compound, space group, system, functional, remark, result, measured
MgMn3Te4, P63/mmc, -, r2SCAN, -, calculated least direct gap 1.19 eV, -
ordered Mg₀.₅Cd₀.₅S, "F-43m, cubic", -, r2SCAN, -, net magnetic moment 0.0 μB/atom, -
KCl₃, "Pccm, orthorhombic", -, r2SCAN, -, net magnetic moment 0.0 μB/atom, -
marcasite LiO₂, -, -, r2SCAN, -, shear modulus 37.7 GPa; Young's modulus 92 GPa, -
Co₃MnF₁₂, "P-1, triclinic", -, HSE06, -, calculated band gap 2.0 eV, -
CsPaSe₃, "Pm-3m, cubic", -, r2SCAN, -, net magnetic moment 0.0 μB/atom, -
orthorhombic LaTiO3, Pnma, -, PBE, -, magnetisation 0.00 T; size of the spin polarisation at Fermi level 0.0 %, "LaTiO3 (phase not stated): saturation moment per atom = 0.0014 μB (polycrystal, 4.2 K, weak ferromagnet, approximate value)"
(N₄H₄)(Cl₂)₂, "P-1, triclinic", -, r2SCAN+rVV10, -, density 1.78 g/cm³; energy above competing phases 389 meV/atom; cohesive energy 2.86 eV/atom, -
RaCl₂, "Fm-3m, cubic", -, r2SCAN+rVV10, -, volume 35 Å³/atom, -
NbO, "P6₃/mmc, hexagonal", -, PBE, -, bulk modulus 255 GPa, -
Zr₃Cd, "P4/mmm, tetragonal", -, r2SCAN, -, volume 23 Å³/atom, -
hexagonal Laves phase ScFe₂, "P6₃/mmc, hexagonal", -, PBE, -, largest atomic moment 1.71 μB; magnetisation 0.74 T; size of the spin polarisation at Fermi level 17 %; lead of parallel spins over the best other order 40 meV per magnetic atom, "net moment = 0.773 μB/atom (at 4 K, from magnetisation isotherms, on a powder)"
LiMnSbO₄, "P4/nmm, tetragonal", element: Mn, PBEsol+U+V (U and V by linear response), -, largest moment of an atom by PBEsol+U+V 4.12 μB, -
Tl₂BaI₄, "Cmmm, orthorhombic", -, r2SCAN, -, formation energy -1.3 eV/atom, -
NdSbO4, P21/c, -, r2SCAN+rVV10, -, volume 13 Å³/atom, -
Cu(OH)F, "P2₁/c, monoclinic", -, HSE06, -, calculated least direct gap 4.28 eV, -
CaGeI₄, "C2/m, monoclinic", -, r2SCAN+rVV10, -, density 4.53 g/cm³; energy above competing phases 7 meV/atom; cohesive energy 3.09 eV/atom, -
Rb2CuCoBr6, I4/mmm, -, HSE06, -, calculated least direct gap 1.68 eV, -
NiMn₂VO₆, "R3, rhombohedral", -, r2SCAN+rVV10, the magnetic order is undecided, largest atomic moment 3.78 μB; magnetisation 0.60 T; lead of parallel spins over the best other order -36.9 meV per magnetic atom, -
ZnGaSbTe, "Pmn2₁, orthorhombic", -, r2SCAN+rVV10, -, formation energy -0.3 eV/atom, -
PdB, "P6₃/mmc, hexagonal", -, r2SCAN, -, net magnetic moment 0.0 μB/atom, -
LuPO₄, "Cmcm, orthorhombic", -, PBE, -, density 5.57 g/cm³; energy above competing phases 68 meV/atom; cohesive energy 6.25 eV/atom, "LuPO4 (I41/amd): density = 6.5 g/cm³ (single crystal, Ce-activated)"
Tl₂Ti₂O₇, "C2, monoclinic", -, HSE06, -, net magnetic moment 0.0 μB/atom, -
Tl3TmTe6, C2/m, -, r2SCAN+rVV10, 4f moments left out, net magnetic moment 0.0 μB/atom, -
silicane (SiH), -, -, r2SCAN, -, net magnetic moment 0.0 μB/atom, -
CaCrRhO4, P21/m, -, r2SCAN+U, -, formation energy -2.2 eV/atom, -
Li2CdSiS4, Pna21, -, HSEsol, -, calculated band gap 3.9 eV, Li2CdSiS4 (Pmn21): band gap = 3.76 eV
RbAgCuF5, C2/c, -, r2SCAN, -, volume 15 Å³/atom, -
CsRuO₃F₃, "R3, rhombohedral", -, r2SCAN+rVV10, -, volume 16 Å³/atom, -
ScBeC₂, "P4/nmm, tetragonal", -, r2SCAN, -, volume 9 Å³/atom, -
Ag₂PdF₄, "P4/mmm, tetragonal", -, r2SCAN+rVV10, -, volume 15 Å³/atom, -
CeYb4O5, I4/m, -, r2SCAN, -, density 10.77 g/cm³; energy above competing phases 25 meV/atom; cohesive energy 5.75 eV/atom; states at Fermi level 0.25 per eV per atom, -